We ran PBE on In<sub>4</sub>GaP<sub>2</sub>As<sub>3</sub> (R3m) and found that its V/N is 27.2 Å³ per atom.
When Ag<sub>2</sub>CaH<sub>2</sub>Cl<sub>2</sub> (P4/mmm) is calculated with PET-MAD-S 1.6+D3(BJ) (machine-learned potential), the V/N is 21.0 Å³ per atom.
We ran PBE+D3 on a two-dimensional crystal of BiSbTe<sub>3</sub> and found that its ionization potential is 5.12 eV.
When K3TeF (Pm-3m) (-2.4% biaxial strain in the (001) plane) is calculated with HSE06@PBE, the theoretical VBM–CBM gap is 3.47 eV.
When Co<sub>6</sub>GeSi<sub>5</sub> (Pmm2) is calculated with PBEsol, the magnetic moment is 0.19 μB per atom.
We ran LDA on Co<sub>3</sub>Sn<sub>2</sub>S<sub>2</sub> (R-3m) (-2% equibiaxial strain in (11-20)) and found that its V/N is 14.4 Å³ per atom. Experiment gives unstrained Co3Sn2S2 (R-3m) a volume of 15.54 Å³/atom (diffraction).
When W (P6<sub>3</sub>/mmc) is calculated with LDA+SOC (remark: doubtful), the average Fermi velocity is 4.808 10⁵ m/s.
When CoAl3 (Pm-3m) (+3% uniaxial strain along [111]) is calculated with MEAM (force field) (remark: without LO-TO splitting), the maximum zone-center phonon frequency (no LO-TO splitting) is 406 1/cm.
When NbP (I4<sub>1</sub>md) (pressurized to 2 GPa) is calculated with PET-OMAD-S+D3(BJ) (machine-learned potential), the V/N is 14.9 Å³ per atom.
When wurtzite ZnSe (P63mc) is calculated with RPBE+D3, the V/N is 22.9 Å³ per atom. In the lab, it shows a volume of 22.39 Å³/atom (diffraction).
When HfWO5 (Pmn21) is calculated with PBEsol, the V/N is 14.2 Å³ per atom.
When ScTaO<sub>4</sub> (Cmmm) is calculated with PBE (remark: doubtful), the effective mass of electrons is 0.86 mₑ.
We ran WC on NiAgIn (P6<sub>3</sub>/mmc) and found that its density of states within about 0.2 eV of the Fermi energy is 0.535 states/eV per atom.
We ran PBEsol on La<sub>2</sub>IrAuSi<sub>2</sub> (Imm2) (uniaxially strained by -3% along [100]) and found that its unit cell dimension a is 4.100 Å, its length of lattice vector b is 4.299 Å, its length of lattice vector c is 14.75 Å, its crystal density is 9.239 g/cm3, its average distance from each atom to its closest neighbor is 2.665 Å and its minimum first-shell distance around Au is 2.498 Å.
When AuAg2Sn3 (Cmmm) is calculated with LDA, the V/N is 20.4 Å³ per atom.
When Li<sub>2</sub>HfO<sub>3</sub> (C2/m) is calculated with HSE06, the theoretical E<sub>g</sub>^dir is 6.350 eV.
We ran r²SCAN+rVV10 on B2 MgAg (Pm-3m) and found that its bulk modulus B is 74 GPa. Measurements on it find a bulk modulus of 67.6 GPa (beta', single crystal, 150 K, from single-crystal elastic constants).
We ran WC on a sheet of ZrSnS4 (-0.5% biaxial strain in its plane) and found that its energy difference ΔE with respect to the unstrained lattice is 0.632 meV atom⁻¹ and its average in-plane stress σ<sub>2D</sub> (+ tensile, − compressive) is -0.431 N/m.
When Cd5S3Te2 (R3m) is calculated with PBEsol+D3 (remark: doubtful: it includes the strain energy of another functional's geometry), the formation energy per atom is -0.47 eV per atom.
We ran r2SCAN on AgHF2 (R-3m) and found that its VRH shear modulus G is 1.95 GPa, its E<sub>VRH</sub> is 5.78 GPa, its second-order elastic constant C<sub>11</sub> is 45.02 GPa, its second-order elastic constant C<sub>12</sub> is 42.35 GPa and its second-order elastic constant C<sub>13</sub> is 49.96 GPa.
We ran PBE on InBiCr<sub>2</sub>O<sub>6</sub> (R3) and found that its formation energy per atom is -1.54 eV per atom.
We ran PBEsol on InAsAl<sub>2</sub>N<sub>4</sub> (P-42m) and found that its lowest ω<sub>opt</sub>(Γ) (< 0 if imaginary) is 61.12 1/cm.
We ran LAK on K2ClBr (Cm) (remark: doubtful: it includes the strain energy of another functional's geometry) and found that its configurational energy (C2/m ordering taken as zero) is -0.948 meV atom⁻¹.
We ran PBE on NiNb<sub>2</sub>Se<sub>6</sub> (P4<sub>2</sub>/mnm) and found that its crystal density is 5.935 g/cm3, its average distance from each atom to its closest neighbor is 2.452 Å, its unit cell dimension a is 6.064 Å, its length of lattice vector c is 10.93 Å and its average Ni-site bond length (6 nearest neighbors) is 2.444 Å.
When CsH<sub>2</sub>AsO<sub>4</sub> (P2<sub>1</sub>/m) (ε = +1% along [100], all other strain components zero) is calculated with PBE, the energy difference ΔE with respect to the unstrained lattice is 0.161 meV atom⁻¹ and the uniaxial stress σ (positive in tension) is 0.624 GPa.
We ran PET-OMat-S (machine-learned potential) on Mo<sub>3</sub>Cr<sub>3</sub>Ge<sub>2</sub> (R32) and found that its V/N is 13.7 Å³ per atom.
When PtNiSi<sub>2</sub> (P2<sub>1</sub>) (+3% equibiaxial strain in (001)) is calculated with PBEsol, the longest Pt bond length in the first coordination shell is 2.882 Å and the strain along the (001) plane normal is -4.342 %.
We ran PBE on Sn<sub>2</sub>WO<sub>5</sub> (C2/m) and found that its harmonic average of the effective mass of holes over crystal directions is 1.753 mₑ.
We ran PBE+U on V<sub>3</sub>MoCu<sub>2</sub>O<sub>8</sub> (C2/m) and found that its formation energy per atom is -1.95 eV per atom.
We ran PW91 on rock-salt YN (Fm-3m) and found that its theoretical VBM–CBM gap is 0.22 eV. As measured, it has a band gap of 1.5 eV.
When NaMgP (P6<sub>3</sub>mc) is calculated with GW (G0W0 from LDA), the theoretical E<sub>g</sub>^dir is 1.638 eV.
When TiTaCo<sub>6</sub> (P4/mmm) (uniaxially strained by -2% along [100]) is calculated with PET-OMat-S (machine-learned potential), the V/N is 11.7 Å³ per atom.